DFT results

crystal; symmetry; system; method; atomic volume [Å^3/atom]; measured
strontium scandate; Ama2, orthorhombic; biaxially strained by +0.5% in the (010) plane; r2SCAN; 17.1; -
monoclinic gallium sesquisulfide; Cc, monoclinic; -; r2SCAN; 22.0; volume = 21.34 Å³/atom (294 K, diffraction)